Computed values

Pt5PbGe in P4/mmm by r2SCAN → D_calc 17.64 g/cc, energy relative to the most stable decomposition products 10 meV/atom, cohesive energy 5.28 eV atom⁻¹, Fermi-level density of states 0.12 per eV per atom
RhOF in Pmn21 by r2SCAN → volume 11.1 A^3/atom
AcCl3 in P63/m, gap: HSE06, wavelength: 589, thickness: 500 by an independent-particle absorption spectrum (r2SCAN, shifted to HSE06's gap) → calculated offset of the absorption edge above E_g 0.49 eV, polarization-dependent absorption edge shift 0.18 eV, α at λ = 589 nm 0.00 per μm, theoretical maximum solar cell efficiency for a film 500 nm thick 0.0 %, optical constant n at 589 nm 1.84, birefringence Δn at 589 nm 0.032
SrOs2Si2 in I4/mmm by phonons alone in PBEsol, at 300 K → electron mean free path at 300 K 8.1 nm
CdSbS2Cl in Pnma by r2SCAN → electron band mass 0.44 m0
RbZn2(BO3)Br2 in R32 by DD-r2SCANH with spin-orbit coupling → excess of the smallest direct bandgap over the fundamental bandgap at the DD-r2SCANH level 0.00 eV
Tm3ScTe6 in C2/m by r2SCAN, of the electrons alone, at long wavelengths → index of refraction (n) 3.063, birefringence 0.053
Li2CdTl in Fm-3m by PBEsol → electron-phonon-coupling-weighted log-average phonon energy 8.7 meV, clean-limit London penetration depth 32 nm, ξ_0 (clean limit) 989 nm, spread of SC gap Δ(k) over the FS 22 %, electron–phonon coupling constant times mean square phonon energy 162 meV²
PaSb in R-3m by r2SCAN → magnetic moment 0.00 μB per atom
TiO2(B) in C2/m by r2SCAN → D_calc 3.72 g/cc, cohesive energy 6.78 eV atom⁻¹ [measured: density 3.73 g/cm³ (TiO2(B), monoclinic); TiO2 (rutile, P42/mnm): cohesive energy 458 kcal/mol, or 6.62 eV per atom]
Sm3AgSnS7 in P63 by r2SCAN → ion-clamped dielectric constant 7.13, lowest zone-centre optical mode frequency 33 cm⁻¹, wavenumber of the highest vibrational mode at the Brillouin zone center with TO–LO splitting 399 cm⁻¹, mean polar phonon frequency 160 cm⁻¹
Ga6P5SCl in Pmn21 by HSE06 → calculated VBM–CBM gap 2.37 eV
LuOI in P4/nmm by r2SCAN+D4 → electron band mass 2.02 m0
dolomite-type BaTi(BO3)2 in R-3 by r2SCAN+rVV10 → magnetic moment 0.00 μB per atom
Au2ZrAl in Fm-3m by r2SCAN → total solar absorptance of a smooth, flat surface 43 %, LSPR quality factor −ε′/ε″ (λ = 633 nm) 0.07, reflectance at 633 nm 57 %, light transmittance τ_v of a layer of thickness 10 nm under daylight illumination 23 %, reflectance contrast between polarisations at 633 nm 0 points, intermediate-to-maximum principal plasma frequency ratio 1
CuTe in Cmcm by r2SCAN → formation energy -0.06 eV atom⁻¹ [measured: CuTe (Pmmn): formation enthalpy -23.6 kJ/mol (powder, 298 K, emf)]
CsRh3Bi5 in P6/mmm by the learned potential PET-MAD, at its own relaxed structure and not DFT's → equilibrium volume predicted by a machine-learned interatomic potential 29.65 A^3/atom, MLIP formation energy (MLIP-relaxed structures) -0.286 eV atom⁻¹, MLIP energy above competing phases (MLIP-relaxed structures) 2 meV/atom
Cs4Ag3AuI8 in Pm by r2SCAN+rVV10 → magnetic moment 0.00 μB per atom
RbCrSe2 in R-3m by r2SCAN+rVV10, averaged at 300 K → average hole effective mass 1.95 m0
LaY4Pd3 in P4/mmm by r2SCAN → magnetic moment 0.00 μB per atom
Mg2PaN3 in C2/m by r2SCAN → calculated VBM–CBM gap 2.01 eV
BaZr(AsO4)2 in C2/m by HSE06 → calculated VBM–CBM gap 5.74 eV
Ba2TeI2 in R-3m by r2SCAN+rVV10 → magnetic moment 0.00 μB per atom
Li2ZnAl in F-43m by PBEsol → phonon-limited resistivity along the most conductive direction at 300 K 5.98 μΩ-cm, resistivity anisotropy ρ_max/ρ_min 1.00, Ziman resistivity ρ_e-ph at T = 77 K 0.64 μΩ-cm, phonon-limited TCR at 300 K 0.40 % per K, Drude scattering time τ at 300 K 16.1 fs, plasma frequency (PBEsol) 7.12 eV